Simulation summary

| Formula | Space group | Case | lab value | Functional | Volume [Å3/atom] |
|---|---|---|---|---|---|
| zinc monoxide | P4/mmm | - | ZnO (P63mc): volume 11.90 Å³/atom (293 K, diffraction) | DFT (LDA) | 13.2 |
| RhCu | Cmmm | - | - | DFT-r2SCAN | 13.0 |
| ordered Ga0.5Al0.5As | P3m1 | - | - | AM05 | 22.9 |
| ordered Si0.25Ge0.75 | P3m1 | - | - | DFT-PBE | 23.0 |
| 4H-SiC | P63mc | started as P63mc (form 1) | SiC (R3m): volume 10.33 Å³/atom (diffraction) | DFT-PBEsol | 10.5 |
| Sc2MnS4 | Fd-3m | +0.8% uniaxial strain along [001] | unstrained Sc2MnS4 (Fd-3m): volume 21.30 Å³/atom (diffraction) | DFT-PBE | 21.3 |
| ordered Hf0.5Zr0.5O2 | P21/c | +1.5% equibiaxial strain in (001) | - | CHGNet 0.3.0 (machine-learned potential) | 13.2 |
| cuprite red copper oxide | - | - | volume 12.97 Å³/atom (diffraction) | SevenNet-l3i5 (machine-learned potential) | 13.1 |
| orthorhombic zinc silicon nitride | - | -1% axial strain in the [010] direction | - | CHGNet 0.3.0 (machine-learned potential) | 10.5 |
| Ni2P | P-62m | - | volume 11.17 Å³/atom (diffraction) | DFT-PBEsol | 10.8 |
| Ba2SnTiO6 | Amm2 | +0.5% equibiaxial strain in (001) | - | PET-MAD-S 1.6 (machine-learned potential) | 13.7 |
| HfNb3Si4 | Pm | +1.2% axial strain in the [100] direction | - | PET-OMat-S (machine-learned potential) | 16.0 |
| K3B2Nb3O12 | P31m | - | volume 13.16 Å³/atom (diffraction) | DFT-PBEsol | 13.2 |
| LaCu2 | P6/mmm | - | volume 20.76 Å³/atom (diffraction) | DFT (LDA) | 19.2 |
| ordered Ga0.875Al0.125P | P-4m2 | +2.4% equibiaxial strain in (001) | - | MACE-MPA-0 (machine-learned potential) | 21.3 |
| hexagonal zinc monosulfide | - | - | volume 19.81 Å³/atom (diffraction) | DFT-r2SCAN | 19.4 |